DFT results

Formula  Space group  Theory  Volume [Å³/atom]  measured
Fe2CoAl8  #12  r2SCAN  14.3  -
Sc4CoNi2Au  #166  r2SCAN  16.7  -
Mg2As  #139  r2SCAN  19.6  -
Ni14CuSi  #38  r2SCAN  10.6  -
La3Rh2Ga4  C2/m  r2SCAN  22.4  -
ScMgPdAl  #216  r2SCAN  17.0  -
KYP2S6  #2  r2SCAN  24.1  -
Cs2KNp2S7  #139  r2SCAN+rVV10  30.4  -
La2Pd6In  #164  r2SCAN  20.1  -
Ca3Ag4Ga4  Immm  r2SCAN  21.4  -
HfZr2N  #166  r2SCAN  17.9  -
LaRhCuGaSn  #129  r2SCAN  20.4  -
TlCo(SO4)2  #12  r2SCAN+U  14.2  -
La5Bi4As  #139  r2SCAN+rVV10  35.0  -
C20H14I2N4O2  #2  r2SCAN+rVV10  11.5  volume = 12.40 Å³/atom (293 K, diffraction)
Y2NiRh4P3  P-4m2  r2SCAN  15.7  -
TiPd9Sb2  P4/mmm  r2SCAN  15.8  -
KBaInBr6  P-31c  r2SCAN+rVV10  37.0  -
ZnPuCl6  #162  r2SCAN+rVV10  27.0  -
Ta4MnNi  #97  r2SCAN  15.8  -
HfMn4Sn  #216  r2SCAN  15.8  -
Ti2NiPt2CuZn2  #115  r2SCAN  13.9  -
Tl3TmBi2Te6  #12  r2SCAN+rVV10  34.4  -
Sr4Ca2Bi5  Ibam  r2SCAN+rVV10  34.6  -